First-principles data

According to r2SCAN meta-GGA, AlMo3Nb3Ta (No. 146) has a lattice constant a of 7.243 Å, a lattice constant c of 8.872 Å, a density of 9.571 g/cm³, a mean distance to the nearest neighbour of 2.629 Å, a shortest distance from Mo to its first shell of neighbours of 2.557 Å and a longest distance from Mo to its first shell of neighbours of 3.159 Å.

According to r2SCAN+D3(BJ), C18H12CuS12 (No. 2) (-0.75% (010) biaxial strain) has a lattice constant a of 6.316 Å, a lattice constant b of 7.291 Å, a lattice constant c of 11.94 Å, a density of 2.118 g/cm³, a mean distance to the nearest neighbour of 1.372 Å and a shortest distance from S to its first shell of neighbours of 1.707 Å.

According to GGA-PBEsol, V2Al5Fe (Cmmm) (at 10 GPa) has a lattice constant a of 5.197 Å, a lattice constant b of 7.825 Å, a lattice constant c of 5.200 Å, a density of 4.595 g/cm³, a mean distance to the nearest neighbour of 2.572 Å and a shortest distance from Al to its first shell of neighbours of 2.545 Å.

At the HSE06 hybrid DFT level, BeCdGeO4 (I-4) shows a lattice constant a of 4.809 Å, a lattice constant c of 7.339 Å, a density of 5.050 g/cm³ and a mean distance to the nearest neighbour of 1.729 Å.

According to r2SCAN meta-GGA, CuNbO3 (No. 12) (uniaxially strained by +1.5% along [001]) has a lattice constant a of 9.520 Å, a lattice constant b of 8.521 Å, a lattice constant c of 6.850 Å, a density of 4.888 g/cm³, a mean distance to the nearest neighbour of 1.844 Å and a shortest distance from Cu to its first shell of neighbours of 1.800 Å. As measured, CuNbO3 (C2/m) has a = 9.499, b = 8.439, c = 6.768 Å (powder X-ray diffraction, on the paper's own axes).

According to GGA-PBEsol, fct CoPt has a lattice constant a of 2.655 Å, a lattice constant c of 3.667 Å, a density of 16.32 g/cm³, a mean distance to the nearest neighbour of 2.624 Å, a shortest distance from Pt to its first shell of neighbours of 2.624 Å and a longest distance from Pt to its first shell of neighbours of 2.655 Å. As measured, CoPt (P4/mmm) has a = 2.691, c = 3.684 Å (diffraction). As measured, CoPt (phase not stated) has a density of 15.7 g/cm³ (X-ray density).

According to r2SCAN meta-GGA, Bi2O6U (No. 164) has a lattice constant a of 3.901 Å, a lattice constant c of 9.486 Å, a density of 9.989 g/cm³, a mean distance to the nearest neighbour of 2.203 Å, a shortest distance from U to its first shell of neighbours of 1.989 Å and a longest distance from U to its first shell of neighbours of 1.989 Å.

At the r2SCAN meta-GGA level, Ti3Co2Cu (P4/mmm) shows a lattice constant a of 2.969 Å, a lattice constant c of 9.048 Å, a density of 6.766 g/cm³, a mean distance to the nearest neighbour of 2.571 Å, a shortest distance from Co to its first shell of neighbours of 2.553 Å and a longest distance from Co to its first shell of neighbours of 2.564 Å.

According to HSE06+D3, C4Cl3CoO4Sn (No. 146) has a lattice constant a of 10.13 Å, a lattice constant c of 9.259 Å, a density of 2.398 g/cm³ and a mean distance to the nearest neighbour of 1.555 Å.

At the HSE06+D3 level, Ca2Cl6Pb (No. 162) (+1.5% (0001) biaxial strain) shows a lattice constant a of 7.368 Å, a lattice constant c of 5.801 Å, a density of 3.044 g/cm³, a mean distance to the nearest neighbour of 2.789 Å, a shortest distance from Ca to its first shell of neighbours of 2.774 Å and a longest distance from Ca to its first shell of neighbours of 2.774 Å.

At the r2SCAN+D3(BJ) level, Pt2Se10Sn2Ti (No. 12) shows a lattice constant a of 32.32 Å, a lattice constant b of 3.734 Å, a lattice constant c of 5.917 Å, a density of 6.815 g/cm³, a mean distance to the nearest neighbour of 2.558 Å and a β of the conventional cell of 90.11 °.

According to r2SCAN meta-GGA, Pt2Ni3Al5 (P2/m) (-2.4% uniaxial strain along [001]) has a lattice constant a of 6.489 Å, a lattice constant b of 3.070 Å, a lattice constant c of 6.412 Å, a density of 9.115 g/cm³, a mean distance to the nearest neighbour of 2.516 Å and a shortest distance from Pt to its first shell of neighbours of 2.586 Å.

According to r2SCAN+rVV10, BiGe3ScTe6 (No. 160) (under 6 GPa pressure) has a lattice constant a of 4.041 Å, a lattice constant c of 60.93 Å, a density of 7.154 g/cm³, a mean distance to the nearest neighbour of 2.816 Å, a shortest distance from Ge to its first shell of neighbours of 2.725 Å and a longest distance from Ge to its first shell of neighbours of 2.760 Å.

At the r2SCAN meta-GGA level, Cr3Si-type AlMo3 (+2.25% (111) biaxial strain) shows a lattice constant a of 4.995 Å, a density of 8.399 g/cm³, a mean distance to the nearest neighbour of 2.565 Å, a shortest distance from Mo to its first shell of neighbours of 2.498 Å, a longest distance from Mo to its first shell of neighbours of 3.112 Å and a strain normal to the (111) plane of -1.843 %. Experiment gives unstrained AlMo3 (A15, Pm-3n) a = 4.95 Å. Experiment gives unstrained AlMo3 (Pm-3n) a density of 8.2 g/cm³.

According to r2SCAN meta-GGA, Ga5N2PSb2 (R3m) has a lattice constant a of 3.777 Å, a lattice constant c of 47.65 Å, a density of 5.511 g/cm³, a mean distance to the nearest neighbour of 2.199 Å, a shortest distance from P to its first shell of neighbours of 2.330 Å and a longest distance from P to its first shell of neighbours of 2.332 Å.

According to HSE06 hybrid DFT, Cd3S2Te (No. 8) (Imm2 site ordering) has a lattice constant a of 7.471 Å, a lattice constant b of 12.98 Å, a lattice constant c of 4.321 Å, a density of 5.141 g/cm³ and a mean distance to the nearest neighbour of 2.597 Å.

According to r2SCAN meta-GGA, AgCr4Se8Zn (No. 216) has a lattice constant a of 10.61 Å, a density of 5.636 g/cm³ and a mean distance to the nearest neighbour of 2.498 Å.

According to r2SCAN meta-GGA, Ba4O12Ru3Ti (No. 166) (under 7.5 GPa pressure) has a lattice constant a of 5.635 Å, a lattice constant c of 28.05 Å, a density of 7.056 g/cm³, a mean distance to the nearest neighbour of 2.135 Å, a shortest distance from Ba to its first shell of neighbours of 2.752 Å and a longest distance from Ba to its first shell of neighbours of 2.946 Å.

According to GGA-PBEsol, BCaCo3Cu (No. 191) (+0.75% (0001) biaxial strain) has a lattice constant a of 5.030 Å, a lattice constant c of 6.756 Å, a density of 6.534 g/cm³, a mean distance to the nearest neighbour of 2.226 Å, a shortest distance from Ca to its first shell of neighbours of 2.866 Å and a longest distance from Ca to its first shell of neighbours of 3.378 Å.

According to GGA-PBEsol, MnNi3Sc2 (No. 65) (uniaxially strained by -0.8% along [001]) has a lattice constant a of 4.159 Å, a lattice constant b of 12.71 Å, a lattice constant c of 3.162 Å, a density of 6.377 g/cm³, a mean distance to the nearest neighbour of 2.556 Å and a shortest distance from Ni to its first shell of neighbours of 2.509 Å.

At the r2SCAN meta-GGA level, TiAl3-type Pd3In (I4/mmm) (-3% biaxial strain in the (001) plane) shows a lattice constant a of 4.003 Å, a lattice constant c of 7.899 Å, a density of 11.39 g/cm³, a mean distance to the nearest neighbour of 2.812 Å, a shortest distance from Pd to its first shell of neighbours of 2.812 Å and a longest distance from Pd to its first shell of neighbours of 2.830 Å. In experiments on unstrained Pd3In (I4/mmm), a = 4.1, c = 7.476 Å.

At the GGA-PBEsol level, Np2Rh2In (P4/mbm) shows a lattice constant a of 7.468 Å, a lattice constant c of 3.562 Å, a density of 13.28 g/cm³ and a mean distance to the nearest neighbour of 2.774 Å.

According to r2SCAN meta-GGA, ordered Ba0.5Sr0.5SO4 (No. 164) has a lattice constant a of 5.406 Å, a lattice constant c of 8.014 Å, a density of 3.414 g/cm³ and a mean distance to the nearest neighbour of 1.671 Å.

At the HSE06 hybrid DFT level, chalcopyrite AISe shows a lattice constant a of 6.165 Å, a lattice constant c of 11.90 Å, a density of 5.590 g/cm³, a mean distance to the nearest neighbour of 2.622 Å, a shortest distance from Se to its first shell of neighbours of 2.604 Å and a longest distance from Se to its first shell of neighbours of 2.674 Å. Experimentally, AgInSe2 (I-42d) has a = 6.095, c = 11.69 Å (chalcopyrite, 298 K) and a density of 5.81 g/cm³ (chalcopyrite, X-ray).

At the r2SCAN meta-GGA level, BGa4In3Sb8 (No. 156) shows a lattice constant a of 4.361 Å, a lattice constant c of 29.02 Å, a density of 5.587 g/cm³, a mean distance to the nearest neighbour of 2.639 Å, a shortest distance from Sb to its first shell of neighbours of 2.321 Å and a longest distance from Sb to its first shell of neighbours of 2.829 Å.

At the r2SCAN meta-GGA level, LuB2C2 (P4/mbm) shows a lattice constant a of 5.307 Å, a lattice constant c of 3.453 Å, a density of 7.535 g/cm³, a mean distance to the nearest neighbour of 1.736 Å, a shortest distance from Lu to its first shell of neighbours of 2.632 Å and a longest distance from Lu to its first shell of neighbours of 2.690 Å. Experimentally, it has a = 5.321, c = 3.447 Å (neutron powder diffraction).

At the HSE06+D3 level, magnesium metagermanate (No. 11) shows a lattice constant a of 5.523 Å, a lattice constant b of 2.974 Å, a lattice constant c of 7.459 Å, a density of 3.966 g/cm³, a mean distance to the nearest neighbour of 1.785 Å and a β of the conventional cell of 97.92 °. In the lab, MgGeO3 (ilmenite, R-3) shows a density of 4.97 g/cm³.

At the r2SCAN meta-GGA level, O6Pt3Tc (No. 65) (+3% (010) biaxial strain) shows a lattice constant a of 6.946 Å, a lattice constant b of 9.559 Å, a lattice constant c of 3.529 Å, a density of 11.04 g/cm³, a mean distance to the nearest neighbour of 2.038 Å and a shortest distance from O to its first shell of neighbours of 1.999 Å.

At the r2SCAN meta-GGA level, BaGa2Se4 (No. 66) shows a lattice constant a of 6.301 Å, a lattice constant b of 11.40 Å, a lattice constant c of 11.46 Å, a density of 4.780 g/cm³, a mean distance to the nearest neighbour of 2.553 Å and a shortest distance from Ba to its first shell of neighbours of 3.390 Å. Measurements on it find a density of 4.78 g/cm³ (SrAl2Se4 type, directly measured density).

At the r2SCAN meta-GGA level, ZrIr6Al (P4/mmm) (-1% uniaxial strain along [001]) shows a lattice constant a of 3.935 Å, a lattice constant c of 7.621 Å, a density of 17.90 g/cm³, a mean distance to the nearest neighbour of 2.706 Å, a shortest distance from Ir to its first shell of neighbours of 2.681 Å and a longest distance from Ir to its first shell of neighbours of 2.797 Å.

According to r2SCAN meta-GGA, AlB2O6Sr (No. 148) has a lattice constant a of 4.889 Å, a lattice constant c of 15.73 Å, a density of 3.554 g/cm³, a mean distance to the nearest neighbour of 1.544 Å, a shortest distance from Sr to its first shell of neighbours of 2.657 Å and a longest distance from Sr to its first shell of neighbours of 2.657 Å.

According to GGA-PBEsol, a 2D slab of BiSbTe3 (uniaxially strained by +4% along a shortest lattice vector) has a lattice constant a of 4.451 Å, a lattice constant b of 7.346 Å, a mean distance to the nearest neighbour of 3.016 Å, a height between the outermost atoms of 7.323 Å, a shortest distance from Te to its first shell of neighbours of 2.922 Å and a longest distance from Te to its first shell of neighbours of 3.210 Å.